First-principles data

LiAgPbO₃ (C2/m, no. 12) | r²SCAN | mass density 7.08 g/cm³ | energy above the convex hull of competing phases 41 meV per atom | cohesive energy 3.68 eV atom⁻¹
Cs₂B₆H₆ (Fm3̄m, no. 225) | r²SCAN | net magnetization 0.00 Bohr magnetons per atom
BaGaSiH (P3̄m1, no. 164) | r²SCAN | net magnetization 0.00 Bohr magnetons per atom
ScAuSn (P6₃mc, no. 186) | r²SCAN | net magnetization 0.00 Bohr magnetons per atom
Li₂SnTeO₆ (Pnn2, no. 34) | r²SCAN | calculated E_gap 3.09 eV [measured: band gap = 4.0 eV]
HfTiN2 (I41/amd) | r²SCAN | net magnetization 0.00 Bohr magnetons per atom
KCuSe (P6₃/mmc, no. 194) | vdW-DF3-opt2 | net magnetization 0.00 Bohr magnetons per atom
Cu₂S (P42₁2, no. 90) | r2SCAN+rVV10 | mass density 5.42 g/cm³ | cohesive energy 3.95 eV atom⁻¹ | electronic DOS g(EF) 0.03 per eV per atom [measured: Cu2S (chalcocite, P21/c): density = 5.6 g/cm³ (293 K); Cu2S (phase not stated): cohesive energy = 3.55 eV per atom (heats of formation)]
NaCrN₂ (I4̄2d, no. 122) | r²SCAN | cell volume per atom 13.1 Å3/atom
LuAsO3 (R3c) | HSE06 | calculated E_gap 3.36 eV
LaMoN₃ (R3c, no. 161) | HSE06 | calculated E_gap 1.93 eV
C₆H₉PN₂ (Cm, no. 8) | r2SCAN+D4 | mass density 0.94 g/cm³ | energy above the convex hull of competing phases 287 meV per atom
Lu2(CN2)3 (P6/mmm) | PBE | calculated Eg (direct) 2.99 eV
Rb₂MnPdF₆ (P4/mmm, no. 123), transition: Néel | PBE force theorem, Monte Carlo | Néel temperature from the magnetic force theorem 564 K
FeSbO₃ (R3̄, no. 148) | r2SCAN+rVV10 | cell volume per atom 14.9 Å3/atom
LuMgBC₂ (R3m, no. 160) | r²SCAN | calculated E_gap 1.24 eV
CuZn₂GaSe₄ (P4̄2c, no. 112) | r2SCAN+rVV10 | net magnetization 0.00 Bohr magnetons per atom
Ni3Te2S2 (R-3m) | r²SCAN | mass density 6.51 g/cm³ | cohesive energy 3.67 eV atom⁻¹ | electronic DOS g(EF) 0.62 per eV per atom
RuRh₃Ga₄ (Im3̄m, no. 229) | PBEsol, harmonic | lowest zone-centre optic phonon wavenumber calculated with PBEsol (negative when imaginary) 107 cm-1 | highest Γ-point phonon frequency without LO-TO splitting (PBEsol) 262 cm-1 | lowest phonon frequency at cell-doubling q-points (PBEsol, negative if imaginary) 89 cm-1 | PBEsol frequency of the most unstable phonon mode (negative, or 0 if no mode is unstable) 0 cm-1 | PBEsol highest phonon frequency ω_max 262 cm-1 | centroid of the PBEsol phonon density of states 170 cm-1
HgAsO3 (P-31m) | r2SCAN+D4 | net magnetization 0.00 Bohr magnetons per atom
YbHfRe₄ (P3̄m1, no. 164) | r²SCAN | formation energy from the elements -0.28 eV atom⁻¹
FeF₂ (Pbcn, no. 60) | PBE | mass density 4.32 g/cm³ | energy above the convex hull of competing phases 47 meV per atom | cohesive energy 4.31 eV atom⁻¹ [measured: FeF2 (P42/mnm): cohesive energy = 4.29 eV per atom (heats of formation); FeF2 (rutile, P42/mnm): density = 4.28 g/cm³]
Ra₂AcNbO₆ (C2/m, no. 12) | r2SCANh | net magnetization 0.00 Bohr magnetons per atom
RbBrO3 (R3m) | r²SCAN | formation energy from the elements -0.68 eV atom⁻¹ [measured: formation enthalpy = -367 kJ/mol, or -0.761 eV per atom (at 298 K, from a table of recommended values)]
NaBaBi (P6̄2m, no. 189) | r2SCAN+rVV10 | compression modulus 27 GPa
NiH₃AsO₆ (P6₃, no. 173) | r2SCAN+rVV10 | mass density 4.19 g/cm³ | energy above the convex hull of competing phases 66 meV per atom | cohesive energy 3.99 eV atom⁻¹
Ba₂SnBr₃Cl₃ (Pnma, no. 62) | the Bethe-Salpeter equation (on r2SCAN's bands) | Bethe-Salpeter binding energy Eb of the first singlet exciton 0.607 eV | energy offset ΔE of the lowest optically bright exciton from the lowest singlet state 0.000 meV | energy of the first non-dark singlet exciton relative to the lowest singlet 0.000 meV | total oscillator strength per unit volume of the lowest-energy bright exciton 1.39 per nm³ | first bright exciton's oscillator strength in its most strongly absorbed polarisation 4.2 per nm³ | exciton singlet–triplet splitting 850.7 meV
AgIn₃SnP₄ (R3m, no. 160) | r2SCAN+rVV10 | mass density 5.08 g/cm³ | energy above the convex hull of competing phases 83 meV per atom | cohesive energy 3.36 eV atom⁻¹
ordered Sn₀.₂₅Si₀.₇₅S₂ (I4̄, no. 82) | r2SCAN+rVV10 | net magnetization 0.00 Bohr magnetons per atom
KZnP (P6₃/mmc, no. 194), start: r²SCAN | G0W0 from r2SCAN | minimum direct gap from r²SCAN-based G₀W₀ 1.94 eV | smallest vertical gap minus band gap by single-shot GW on r2SCAN orbitals 0.00 eV
Ca₄YAs₃ (I4/mcm, no. 140) | PBE | mass density 3.71 g/cm³ | energy above the convex hull of competing phases 112 meV per atom | cohesive energy 3.62 eV atom⁻¹ | electronic DOS g(EF) 0.49 per eV per atom
SrCaNb2O6 (Pmc21) | r²SCAN | formation energy from the elements -3.06 eV atom⁻¹